First-principles data

Compound	Space group	System	measured	Functional	Computed smallest direct gap [eV]
GaAl2N3	I-4m2	-	GaAl2N3 (alloy, P63mc): band gap 4.87 eV (film, optical transmittance and reflectance)	DFT (PBEsol)	3.161
zinc-blende ZnS	F-43m	+1.5% isotropic strain within the (001) plane	unstrained ZnS (β, F-43m): band gap 3.6 eV (0 K)	HSE06@PBE	3.255
LT-TiPtGe	-	-	-	HSE06 hybrid DFT	2.611
zinc monoxide (ZnO)	-	-0.5% isotropic strain within the (0001) plane	unstrained ZnO (P63mc): band gap 3.4 eV	DFT (PBEsol)	0.715